Computed values

* alpha-Si3N4 (P31c), +4.5% biaxial strain in the (11-20) plane, other dimensions held: r2SCAN meta-GGA average nearest-neighbor distance ⟨dNN⟩ 1.770 Å, smallest first-neighbour distance of nitrogen 1.756 Å, maximum first-shell N–neighbour separation r_max 1.811 Å
* HfZrZnGa (F222): r²SCAN+SOC DOS within ~0.4 eV of EF 0.615 states/eV per atom
* RbAlO2 (I-42d): r2SCAN meta-GGA cell volume per atom 15.5 Å³ per atom [experiment: RbAlO2 (Fd-3m): volume 15.47 Å³/atom (diffraction)]
* LuCuO₂ (P6₃/mmc), (101̄0)-plane biaxial strain: -1.5%, cell clamped out of plane: optB88-vdW total energy per atom referenced to zero strain 7.005 meV atom⁻¹, average in-plane stress (tensile positive) -5.307 GPa
* Zr₂TiN₃ (Immm): DFT-LDA (remark: doubtful: it includes the strain energy of another functional's geometry) E_f -2.12 eV atom⁻¹
* TiZn2Si (P4/mmm), -1% biaxial strain in the (001) plane: HSE06 hybrid DFT (remark: without LO-TO splitting) top zone-centre optical mode 348 1/cm
* Ir5In (P-62m), on the lattice of Pt5In: DFT-LDA theoretical bandgap energy 0.00 eV
* Al₂Ge₂O₇ (C2/m): SevenNet-0 (machine-learned potential) E_f -2.22 eV atom⁻¹
* Ir2RhP3I5Cl (Cm): HSE06+D3(BJ) ΔH_mix relative to Rh₃P₃I₅Cl (P31m) and Ir₃P₃I₅Cl (P31m) -1.769 meV atom⁻¹
* Cs₂NaAlF₆ (Fm3̄m): HSE06@PBE theoretical bandgap energy 9.24 eV
* Sr₂CdPAs (P2₁/m): MACE-MPA-0 (machine-learned potential) Debye temperature (elastic) 210.6 K
* LaGaSe₂ (P2₁): HSE06 hybrid DFT K0 54 GPa
* Y₃ScIr₄ (P4/mmm): vdW-DF3-opt2 DOS within ~0.2 eV of EF 0.342 states/eV per atom
* YHBrI (P63mc), -1% uniaxial strain along [0001]: HSE06+D3 lowest zone-center optical phonon frequency (negative if imaginary) 12.30 1/cm
* CsRbPtH₂ (R3m): HSE06 hybrid DFT theoretical bandgap energy 3.18 eV
* RuPt₃Ni₂ (P3m1): LAK net spin moment 0.77 μB per atom
* CrB-type scandium monosilicide (Cmcm), under uniaxial strain of -3% in the [010] direction, other dimensions fixed: CHGNet 0.3.0 (machine-learned potential) lowest zone-center optical phonon frequency (negative if imaginary) 69.38 1/cm
* Gd₂Si₂O₇ (gadolinium pyrosilicate) (C2/m), at 20 GPa: r2SCAN meta-GGA theoretical bandgap energy 4.65 eV
* Pd2B (P63/mmc): DFT (PBEsol) (remark: doubtful; without LO-TO splitting) top zone-centre optical mode 570 1/cm
* In5PN2Sb2 (C2/m): r2SCAN meta-GGA (remark: doubtful: it relaxed to a cell whose proportions differ from the given one's by over 8%) theoretical bandgap energy 0.00 eV
* Ni₆Ge₂Si (P6̄2m): WC DOS within ~0.2 eV of EF 0.316 states/eV per atom
* CeScSi (I4/mmm): HSE06 hybrid DFT (remark: doubtful) cell volume per atom 24.9 Å³ per atom [experiment: volume 24.26 Å³/atom (diffraction)]
* Y₂PdCuAl₄ (Amm2): optB86b-vdW DOS within ~0.2 eV of EF 0.305 states/eV per atom
* Na₂CuSbS₄ (I4̄2m): PET-OMat-S (machine-learned potential) lowest zone-center optical phonon frequency (negative if imaginary) 63.57 1/cm